Task: estimate the r2SCAN result for full-Heusler MnCo2Al (-1.5% isotropic strain within the (001) plane).
Answer: mean density of states in a window of roughly ±0.2 eV centred on E_F 0.636 states/eV per atom, mean magnitude of the group velocity on the Fermi surface 2.254 10⁵ m/s, spin polarization near the Fermi level -4.66 % and highest spin moment of any atom 3.081 Bohr magnetons

Task: estimate the PBEsol+DMFT result for hcp ruthenium (uniaxial [11-20] strain of +0.75%).
Answer: long-time d-shell moment in the paramagnet (maximum over sites) 0.103 Bohr magnetons, max. d-shell μ_inst 1.586 Bohr magnetons and mass enhancement factor 1.189

Q: What does PBEsol give for scheelite-type calcium molybdate [No. 88] (external pressure of 2 GPa)?
A: The mean atomic volume is 12 A^3/atom.
In the lab, CaMoO4 (I41/a) at ambient pressure shows a volume of 12.98 Å³/atom (diffraction).

Task: estimate the HSE06 result for Nb5CoRu5Pt [Imm2].
Answer: calculated band-gap energy 0.0 eV

Q: What does mBJ give for the strontium hafnium platinum oxide Sr2HfPtO6 [No. 225] (external pressure of 10 GPa)?
A: The energy at which optical absorption first reaches 10 per micrometre is 4.982 eV, the optical reflectance for 589 nm light is 13.34 %, the n(589 nm) is 2.151, the extinction coefficient at 589 nm is 0.000, the n(193 nm) is 2.528 and the extinction coefficient at 193 nm is 1.251.

Q: What does MGGAC give for Pb3Sn2CdS6 [C2/m] (remark: doubtful: the gap is so narrow that the bands may be inverted)?
A: The hole conductivity effective mass (directional harmonic mean) is 0.137 m_0.

Q: What does GFN1-xTB (tight binding) give for In8As7Sb [P-4m2] (+2.4% biaxial strain in the (001) plane)?
A: The strain-induced change in total energy is 3.538 meV per atom and the mean in-plane stress σ_∥ (positive = tensile) is 0.826 GPa.

Q: What does PBEsol+DMFT give for the cobalt tungsten arsenide CoWAs2 [No. 194]?
A: The long-time d-shell moment in the paramagnet (maximum over sites) is 0.125 Bohr magnetons, the max. d-shell μ_inst is 1.334 Bohr magnetons and the mass enhancement factor is 1.191.

Task: estimate the HSE06 result for titanium monosulfide [No. 187].
Answer: calculated band-gap energy 0.0 eV

Task: estimate the HSE06 result for Rb2MgIBr3 [No. 71] (external pressure of 6 GPa).
Answer: calculated band-gap energy 4.8 eV

Task: estimate the HSE06 result for Ca3PbSe4 [P4/mmm].
Answer: mean atomic volume 27 A^3/atom

Q: What does HSE06+D3(BJ) give for C4H6N4O3Te2 [No. 2]?
A: The calculated band-gap energy is 3.5 eV.

Task: estimate the PBEsol result for the iron indium fluoride FeInF6 [No. 166] (remark: not the ground state; doubtful).
Answer: mass per unit volume 5.352 g/cm³ and length of lattice vector c 6.999 angstrom

Q: What does GW (G0W0@HSE06) give for the cadmium mercury sulfide Cd2HgS3 [No. 44]?
A: The calculated minimum direct band gap is 1.697 eV.

Q: What does LDA give for NbCo2Ge [Fm-3m]?
A: The calculated band-gap energy is 0.0 eV.

Q: What does HSE06 give for the molybdenum vanadium platinum telluride MoVPt2Te8 [No. 3] (remark: doubtful)?
A: The calculated band-gap energy is 0.0 eV.

Q: What does HSE06 give for Ga4Al2N5P [No. 8]?
A: The calculated band-gap energy is 1.0 eV.

Q: What does PBEsol give for BaLaFeTaO6 [No. 82] (uniaxial [100] strain of -1.6%)?
A: The mean atomic volume is 13 A^3/atom.

Q: What does RS-DDH give for Rb2SeCl4Br2 [No. 139]?
A: The calculated minimum direct band gap is 4.173 eV.

Q: What does r2SCAN give for TiIrCoCu [F-43m]?
A: The mean density of states in a window of roughly ±0.2 eV centred on E_F is 0.920 states/eV per atom, the mean magnitude of the group velocity on the Fermi surface is 2.220 10⁵ m/s and the highest spin moment of any atom is 1.444 Bohr magnetons.

Task: estimate the PBEsol result for Rb3VSeTe3 [No. 160] (fixed Rb3NbSeTe3 cell).
Answer: hole conductivity effective mass (directional harmonic mean) 0.765 m_0, stiffness matrix element C11 13.96 GPa, stiffness matrix element C12 8.76 GPa, stiffness matrix element C13 8.13 GPa and stiffness matrix element C33 21.04 GPa

Task: estimate the r2SCAN+rVV10 result for SnTiSe2Te2 [No. 156] (external pressure of 1.5 GPa).
Answer: a 3.796 angstrom, length of lattice vector c 12.60 angstrom, mass per unit volume 6.122 g/cm³, ⟨d_NN⟩ 2.703 angstrom and mean bond length between the Sn site and its 6 nearest neighbours 2.793 angstrom

Task: estimate the PBEsol+DMFT result for the barium silver manganese selenide BaAg2MnSe4 [No. 23] (fixed BaAg2MnS4 cell).
Answer: long-time d-shell moment in the paramagnet (maximum over sites) 3.835 Bohr magnetons and max. d-shell μ_inst 3.994 Bohr magnetons

Q: What does TM give for VPtSe2Te2 [No. 156]?
A: The mean density of states in a window of roughly ±0.2 eV centred on E_F is 0.523 states/eV per atom, the spin polarization near the Fermi level is 66.02 % and the highest spin moment of any atom is 1.625 Bohr magnetons.